DFT results

crystal & space group & case & functional & remark & result & lab value \\
\hline
barium copper phosphide BaCuP & P6$_3$/mmc & - & LDA & - & density of states within about 0.2 eV of the Fermi level 0.217 states/eV per atom & - \\
ordered Ga$_{0.25}$Al$_{0.75}$Sb$_{0.5}$As$_{0.5}$ & Pm & +2% uniaxial deformation along [010] & GW (G0W0@PBEsol) & - & computed band gap 0.86 eV & - \\
ordered In$_{0.2}$Al$_{0.8}$P & R3m & - & HSE06 & - & computed smallest direct gap 2.758 eV & - \\
Cd6SeSTe4 & No. 143 & +1.2% uniaxial strain along [1-100] & PET-OMAD-S (machine-learned potential) & - & volume 31.6 Å³ per atom & - \\
K5RbS6 & Amm2 & - & PBE & - & volume 32.2 Å³ per atom & - \\
tungsten platinum oxide WPtO$_4$ & Cmmm & - & PBEsol & - & density 10.87 g/cm³; mean distance to the nearest neighbour 1.966 Å; lattice constant a 6.588 Å; lattice constant b 6.805 Å; lattice constant c 3.018 Å; mean distance from the W site to its 6 nearest neighbours 1.976 Å & - \\
TiSnSe4 & - & sheet, -1% biaxial strain in its plane & PBE & - & density of states within about 0.2 eV of the Fermi level 0.232 states/eV per atom; energy relative to the unstrained cell 1.884 meV/atom; mean in-plane stress, positive in tension -0.748 N/m & - \\
magnesium cadmium zinc oxide MgCdZnO$_3$ & Cm & +1% uniaxial deformation along [001] & PBEsol & - & longest distance from O to its first shell of neighbours 2.201 Å; mean transverse strain -0.433 % & - \\
GeBiSbS4 & - & sheet, +1% biaxial strain in its plane & PBEsol & doubtful & ionization energy 5.81 eV & - \\
magnesium lead zirconium oxide Mg$_2$PbZrO$_6$ & Fm$\bar{3}$m & - & MACE-MPA-0 (machine-learned potential) & - & formation energy -1.78 eV per atom & - \\
fcc Ti & - & - & rev-vdW-DF2 & - & volume 16.9 Å³ per atom & Ti (P63/mmc): volume 17.64 Å³/atom (diffraction) \\
tetragonal Sr2SnRuO6 (strontium tin ruthenium oxide) & #123 & - & LDA & - & density of states within about 0.2 eV of the Fermi level 0.416 states/eV per atom; largest spin moment on one atom 0.000 μB & - \\
tin titanium oxide SnTi$_2$O$_6$ & C2 & - & WC & - & formation energy -2.51 eV per atom & - \\
lutetium nickel oxide Lu$_2$Ni$_2$O$_5$ & Pbam & - & PBE+U & - & magnetic moment 0.00 μB per atom & - \\
potassium tantalum vanadium oxide K$_2$TaVO$_6$ & P4/mmm & - & r2SCAN & - & lowest optical phonon at the zone centre (negative if imaginary) -582.9 cm⁻¹ & - \\
zirconium titanium vanadium oxide ZrTi$_2$VO$_8$ & Cmm2 & - & revPBE & doubtful: it includes the strain energy of another functional's geometry & formation energy -2.90 eV per atom & - \\
tungsten selenide WSe$_2$ & - & ultrathin sheet & PET-OMat-S (machine-learned potential) & - & formation energy -0.46 eV per atom & - \\
InB$_2$N$_3$ & C2/m & - & LDA & - & density of states within about 0.4 eV of the Fermi level 0.082 states/eV per atom & - \\
GaAl3O6 & R3 & - & MACE-MPA-0 (machine-learned potential) & - & bulk modulus 226 GPa & - \\
WMoSe4 & P-6m2 & +2% biaxial strain in the (0001) plane, other dimensions held & r²SCAN+D3(BJ) & - & mean distance to the nearest neighbour 2.544 Å; shortest distance from W to its first shell of neighbours 2.546 Å; longest distance from W to its first shell of neighbours 2.546 Å & - \\
Ga$_4$N$_3$As & P3m1 & -3% uniaxial deformation along [1$\bar{1}$00] & GFN1-xTB (tight binding) & - & volume 15.4 Å³ per atom & - \\
InGa5Al2N8 & I-4m2 & +0.5% biaxial strain in the (001) plane & GLLB-SC & - & hole mass (harmonic mean over directions) 0.543 m_e & - \\
HfTiCN & P4/mmm & ε$_{biax}$ = +2% in the (001) plane & AM05 & - & density of states within about 0.2 eV of the Fermi level 0.286 states/eV per atom; mean Fermi velocity 6.825 10⁵ m/s & - \\
LaCsNF & R3m & - & PBEsol & - & computed band gap 1.46 eV & - \\
Hg3Bi2S2Cl8 & C2/m & - & r²SCAN+D3(BJ) & - & formation energy -0.92 eV per atom & - \\
lanthanum scandium aluminum oxide LaScAl$_2$O$_6$ & R32 & - & PBE & - & hole mass (harmonic mean over directions) 0.994 m_e & - \\
PtSe2 & - & sheet, +3% biaxial strain in its plane & GFN1-xTB (tight binding) & - & energy relative to the unstrained cell 15.52 meV/atom; mean in-plane stress, positive in tension 1.984 N/m & - \\
BrF$_3$ & Cmc2$_1$ & +1% uniaxial deformation along [001] & rev-vdW-DF2 & - & hole mass (harmonic mean over directions) 1.839 m_e; energy relative to the unstrained cell 0.180 meV/atom; uniaxial stress, positive in tension 0.245 GPa & - \\
intermetallic IrRh & Pmmm & -1.5% uniaxial deformation along [001] & LAK & - & computed band gap 0.00 eV & - \\
In & Pm$\bar{3}$m & - & r2SCAN & - & mean distance to the nearest neighbour 3.042 Å; lattice constant a 3.042 Å; mean distance from the In site to its 6 nearest neighbours 3.042 Å & - \\
hafnium phosphide HfP & P6$_3$/mmc & - & LDA & - & computed band gap 0.00 eV & - \\
ordered Ga$_{2.5}$Al$_{0.5}$NP$_2$ & Cm & -2% uniaxial deformation along [010] & PBEsol & - & volume 16.7 Å³ per atom & - \\